Compound; Symmetry; Case; Method; Volume [Å³/atom]; observed
Cs2NiAl4Si2; I4/mmm; -; PBEsol; 23.6; -
Na15CuSi16O16N16; P1; no spin; r²SCAN; 11.5; -
ferroelectric KH2PO4; -; -; r²SCAN; 12.1; volume = 11.85 Å³/atom (diffraction)
BaRu2Ga9; P6/mmm; -; r²SCAN; 19.0; -
Fe2AlB2; Pbam; -; r²SCAN; 8.9; Fe2AlB2 (Cmmm): volume = 9.28 Å³/atom (diffraction)
Sr2Ca(BO3)2; C2/m; -; HSE06; 12.6; -
ThFeB4; Pbam; -; r²SCAN; 10.7; -
Ni8Zn3Ga3Sn10; P2; -; r²SCAN; 17.4; -
ScCoSi; P4/nmm; -; r²SCAN; 15.1; -
N2H8ThW6S20Br8Cl6; P-1; -; HSE06+D3; 21.1; -
Ti18Al5Sn7N9; Cm; -; PBEsol; 14.2; -
La9YAl2N5; P4/mmm; -; r²SCAN; 23.6; -
G-phase Zr6Pd16Si7; -; -; r²SCAN; 15.6; -
Bi16Ge2Si10O47(O2); P1; -; HSEsol; 14.2; -
Bi4Ti9O18; P-1; -; r²SCAN; 16.3; -
H3P7O9; P-1; -; r²SCAN; 16.6; -
AlBr; F-43m; -; r²SCAN; 44.0; -
Na3CuTa3NbO12; R3; -; r²SCAN; 11.6; -
Y3Fe3Sc2O12; Ia-3d; -; r2SCAN+U; 12.4; -
Ca3Gd9Al13Si7O44N4; C2; -; r²SCAN; 10.9; -
SrY2Sc2HfO6(O2)3; Cm; -; r²SCAN; 12.3; -
Mg15Zn4O19; C2/m; -; HSE06; 9.4; -
WTc3C2; P-6m2; -; r²SCAN; 11.6; -
Si2S3; R-3; -; optB86b-vdW; 22.7; -
Ti3Ga2N2; P-3m1; -; r²SCAN; 12.3; -
TeSe; P3221; -; HSE06+D3; 27.9; -
half-Heusler ScAuSn; -; -; r²SCAN; 22.5; volume = 22.04 Å³/atom (diffraction)
AgMg2InO4; P-3m1; -; r²SCAN; 13.2; -
MgBe2S3; Cmc21; -; r2SCAN+rVV10; 16.7; -
Pb3Th2Zr4N4; P63/mmc; no spin; r²SCAN; 18.8; -
Ba24LaO25; R-3m; -; r²SCAN; 21.1; -
K2Cu3Ni6O18; Cmcm; -; r²SCAN; 13.8; -